Computed values

Formula & Symmetry & System & Method & Remark & Highest phonon wavenumber at q = 0 (without LO–TO splitting) [cm⁻¹] & expt. \\
\hline
Ba3Lu2O7 & I4/mmm & at 6 GPa & r2SCAN & without LO-TO splitting & 589 & - \\
ZrGe2O6 & Cm & - & MACE-MPA-0 (machine-learned potential) & doubtful; without LO-TO splitting & 766 & - \\
2H-tin(IV) sulfide & P-3m1 & +1.5% shear deformation between [0001] and [11-20] & PET-OMAD-S+D3(BJ) (machine-learned potential) & doubtful: it relaxed to a cell whose proportions differ from the given one's by over 8%; without LO-TO splitting & 334 & unstrained SnS2 (P-3m1): highest zone-centre phonon 339 cm⁻¹ (single crystal, room-temperature far-infrared reflectivity) \\
LiGeP2 & I-42d & - & MACE-MPA-0 (machine-learned potential) & without LO-TO splitting & 359 & - \\
Mg3BN3 & P63/m & at 6 GPa & r2SCAN & without LO-TO splitting & 1036 & - \\
InCu & P63/mmc & at 10 GPa & SOGGA & without LO-TO splitting & 304 & - \\
Ti4SiO & P2/m & - & PBEsol & without LO-TO splitting & 637 & - \\
niobium metal (Nb) & Fddd & (010) plane strained biaxially by +1.5% & r2SCAN & without LO-TO splitting & 217 & - \\
TiMo2SiC2 & P63/mmc & - & HSE06 & without LO-TO splitting & 727 & - \\
ordered La3CuSi0.5Ge0.5Se7 & P3 & uniaxial [1-100] strain of -2.4% & PBEsol & without LO-TO splitting & 425 & - \\
ordered CdS0.6Te0.4 & I-4m2 & uniaxial [001] strain of -2.25% & PET-OMAD-S+D3(BJ) (machine-learned potential) & without LO-TO splitting & 289 & - \\
Cu2Pd3 & R-3m & P = 8 GPa & EAM (force field) & without LO-TO splitting & 254 & - \\
Ga2PdCaSi & I4mm & - & PBEsol & without LO-TO splitting & 343 & - \\
calcium monoaluminate (CaAl2O4) & P21/m & uniaxial [100] strain of +1.2% & PBEsol & without LO-TO splitting & 739 & - \\
antimony selenide bromide (SbSeBr) & P3m1 & - & rev-vdW-DF2 & without LO-TO splitting & 208 & - \\
PbZnAg2O4 & I-4 & - & PBEsol & without LO-TO splitting & 516 & - \\